Computed values

GaInSSe, sheet / HSE / theoretical E_g (direct) 2.609 eV
CsCl-type AgMg, -1.5% biaxial strain in the (001) plane / GGA-PBE / volume per atom 18.3 Å³/atom [observed: unstrained AgMg (Pm-3m): volume = 18.16 Å³/atom (diffraction)]